Sc2Ru2In in P4/mbm; r2SCAN; volume 18 Å³ per atom
palladium tin telluride PdSnTe in R3; r2SCAN; volume 24 Å³ per atom
yttrium nickel oxide Y2Ni2O7 in P-1; r2SCAN; volume 13 Å³ per atom
silver gallium telluride AgGaTe2 in I-42d; r2SCAN+rVV10; volume 30 Å³ per atom [experiment: volume 29.51 Å³/atom (diffraction)]
Al2 Ca1 Na2 O12 P2 Si1 in I41/acd; r2SCAN; volume 10 Å³ per atom
Ba-Zr-Tc-Bi compound BaZr4Tc3Bi in P4/nmm; r2SCAN; volume 24 Å³ per atom
Sc4HC2SbO in P63mc; r2SCAN; volume 14 Å³ per atom
Ba1 Cs1 In2 Ru8 Sn5 Ta3 in Pmmm; r2SCAN+rVV10; volume 23 Å³ per atom
aluminum germanide AlGe8 in C2/m; r2SCAN; volume 23 Å³ per atom
calcium magnesium tin sulfide CaMgSn2S4 in R-3m; r2SCAN+rVV10; volume 22 Å³ per atom
Ac2MgHfO6 in R-3; PBE0; volume 14 Å³ per atom
As16 Ga2 In12 Li1 Mg1 Mn1 in C2; r2SCAN+rVV10; volume 26 Å³ per atom
aluminum iridium oxide AlIrO4 in Cmmm; r2SCAN; volume 10 Å³ per atom
In3W4N6 in P-6m2; r2SCAN+rVV10; volume 13 Å³ per atom
Li1 O6 Sb1 Sn1 Zn1 in Pnn2; r2SCAN+rVV10; volume 11 Å³ per atom
palladium aluminum telluride PdAlTe2 in I-42d; r2SCAN+rVV10; volume 28 Å³ per atom
lutetium aluminum titanium oxide Lu3Al3Ti2O12 in Ia-3d; r2SCAN; volume 11 Å³ per atom
UMnPt6 in P4/mmm; r2SCAN; volume 16 Å³ per atom
zirconium cobalt silicide ZrCo2Si2 in P4/nmm; r2SCAN; volume 13 Å³ per atom
Al2 N2 O2 Si1 in P4122; r2SCAN; volume 9 Å³ per atom
Zn5Re2N8 in P-4; HSE06; volume 13 Å³ per atom
beryllium selenide Be13Se15 in Pmmn; r2SCAN+rVV10; volume 18 Å³ per atom
Rb9Cu9W2S13 in P21; r2SCAN; volume 31 Å³ per atom
indium tungsten oxide InWO4 in P2/c; r2SCAN+U; volume 12 Å³ per atom
titanium copper antimonide Ti2CuSb3 in P-4m2; r2SCAN; volume 20 Å³ per atom [experiment: volume 22.18 Å³/atom (diffraction)]
hafnium titanium boride HfTi2B6 in R-3m; r2SCAN; volume 9 Å³ per atom
indium tin bismuth telluride In4SnBi2Te in I-42m; r2SCAN+rVV10; volume 37 Å³ per atom
pyrite-type RhSe2; r2SCAN+D3; volume 18 Å³ per atom [experiment: volume 17.84 Å³/atom (diffraction)]
half-Heusler YPdSb; r2SCAN; volume 24 Å³ per atom
Be3Ge2SiAs6 in Fdd2; r2SCAN; volume 19 Å³ per atom
Ca1 Mn1 Na1 O12 P3 V2 in C2/c; r2SCAN+U; volume 11 Å³ per atom
magnesium tin oxide Mg6Sn7O20 in P-1; r2SCAN; volume 11 Å³ per atom